DFT results

Formula & Space group & Case & Functional & Remark & Result & experimental value \\
\hline
CrF₂ & P2₁/c, monoclinic & - & HSEsol & - & Cr spin moment 3.09 Bohr magnetons & ordered moment = 3.96 μB (for Cr, 4.2 K) \\
Bi₄Pb₇Se₁₃ & C2/m, monoclinic & - & revTPSS & - & formation energy -0.49 eV per atom & - \\
C15 Mo₂Zr & - & - & r2SCAN+D3 & - & formation energy -0.12 eV per atom & formation enthalpy = -17.4 kJ/mol (powder, high-temperature direct synthesis calorimetry) \\
rock-salt RbCl & Fm-3m & - & r2SCAN+D3 & - & longitudinal sound speed 3.22 km/s; transverse sound speed cT 1.74 km/s; θD 166 K & longitudinal speed of sound = 3.068 km/s (rock salt, 300 K, Hill average of single-crystal elastic constants, resonance), transverse speed of sound = 1.62 km/s (B1, polycrystal), Debye temperature = 166.6 K (rock salt, 300 K, from elastic constants, Hill average of single-crystal elastic constants, ultrasonic pulse) \\
Fe2VSn & Fm-3m & - & PBE0 & - & cell length a 6.101 Å & a = 5.959 Å (diffraction) \\
ZrGeO4 & I41/a & - & BLYP & - & isotropic shear modulus 81.1 GPa; effective isotropic Young modulus Y 213 GPa; effective isotropic Poisson ratio 0.310; elastic tensor component C11 362 GPa; elastic tensor component C12 151 GPa; elastic tensor component C13 114 GPa & - \\
Heusler GaVMn₂ & Fm3̄m, cubic & - & B3LYP & - & cell length a 6.245 Å & a = 6.095 Å (diffraction) \\
PbAg₇P₃S₁₂ & P2₁/c, monoclinic & - & BLYP & it relaxed far from the starting structure & formation energy -0.24 eV per atom & - \\
monoclinic double perovskite NbInSr₂O₆ & - & - & PBE0 & of the electrons alone, at long wavelengths & refractive index n 2.02; birefringence 0.00758 & - \\
α-Ti₂O₃ & - & - & MS2 & - & Ti spin moment 0.00 Bohr magnetons & - \\
NZP-type RbTi₂P₃O₁₂ & - & - & r2SCAN+rVV10 & - & calculated smallest direct gap 3.26 eV & - \\
ordered GaSn₀.₅Ge₀.₅S₃ & Fdd2, orthorhombic & - & B3LYP & - & formation energy -0.58 eV per atom & - \\
SnCs₂I₆ & Fm3̄m, cubic & - & DFT-LDA & - & formation energy -0.92 eV per atom & - \\
γ-CuCl & - & - & HSE06+D3 & - & elastic tensor component C33 61.3 GPa; elastic tensor component C44 14.2 GPa; elastic tensor component C66 14.2 GPa & C44 = 15.7 GPa (cubic ZnS structure) \\
DyAs & Fm3̄m, cubic & - & DFT (PBEsol) & - & formation energy -1.57 eV per atom & formation enthalpy = -78.1 kcal/mol, or -1.69 eV/atom (NaCl structure) \\
monoclinic CuO & C2/c & - & BEEF-vdW & without LO-TO splitting & top zone-centre optical mode 500 1/cm & highest zone-centre phonon = 625 cm⁻¹ (monoclinic (tenorite), powder, 300 K, Raman spectroscopy) \\
monoclinic WO₂ & - & - & SCAN & - & W spin moment 0.00 Bohr magnetons & - \\
Ca₁₀Ge₁₆B₆O₅₁ & Pba2, orthorhombic & - & HSE06 hybrid DFT & - & calculated smallest direct gap 5.05 eV & - \\
monoclinic Cu₂GeS₃ & - & - & vdW-DF-cx & - & elastic tensor component C33 136 GPa; elastic tensor component C44 27.3 GPa; elastic tensor component C66 38.2 GPa & - \\
La₅Si₃ & I4/mcm, tetragonal & - & HSE06+D3 & - & cell length a 7.879 Å; c lattice constant 13.484 Å & a = 7.953, c = 14.04 Å (Cr5B3 type) \\
MnCuO₂ & C2/m, monoclinic & after r2SCAN+U structural relaxation & G0W0 from r2SCAN+U with spin-orbit coupling & - & calculated Eg 1.44 eV & - \\
Ag2MoO4 & Fd-3m & - & DFT (PBE) & the highest polar mode's & zone-center transverse-optic mode frequency ωTO 751 1/cm & - \\
BiVO₈Se₂ & P2₁/c, monoclinic & - & revPBE & it relaxed far from the starting structure & cell length a 8.330 Å; cell length b 7.291 Å; c lattice constant 31.567 Å; crystallographic angle β 85.98 degrees & - \\
cubic BAs & - & - & PBE0 & of the electrons alone, at long wavelengths & refractive index n 2.97; birefringence 0.000 & refractive index = 3.04 (at 908 nm, Fabry-Perot interference) \\
HoNiSb & F-43m & - & revPBE+D3 & - & cell length a 6.225 Å & a = 6.262 Å (powder) \\
InBa₂SbSe₅ & Cmc2₁, orthorhombic & - & r2SCAN+D3 & - & calculated Eg 1.15 eV & band gap = 1.92 eV (powder) \\
MnPb₂O₄ & P4̄2₁c, tetragonal & - & LAK & - & mean atomic volume 16.0 Å^3/atom & volume = 14.98 Å³/atom (diffraction) \\
rock-salt AgCl & Fm3̄m, cubic & - & DFT-LDA & - & K0 70 GPa & bulk modulus = 44 GPa \\
monoclinic ZrO₂ & - & - & HSE06 hybrid DFT & - & elastic tensor component C33 289 GPa; elastic tensor component C44 87.0 GPa; elastic tensor component C66 130 GPa & - \\
rock-salt PbTe & Fm3̄m, cubic & - & HSE06+D3 & - & cell length a 6.394 Å & a = 6.45 Å (286 K) \\
WCaO₄ & I4₁/a, tetragonal & - & PET-MAD, harmonic, on a structure that the potential relaxed and DFT didn't & without LO-TO splitting & top zone-centre optical mode 935 1/cm & highest zone-centre phonon = 912 cm⁻¹ (scheelite, single crystal, Raman, Ag mode) \\
MoPt & Pmma & - & rev-vdW-DF2 & - & mean atomic volume 15.2 Å^3/atom & - \\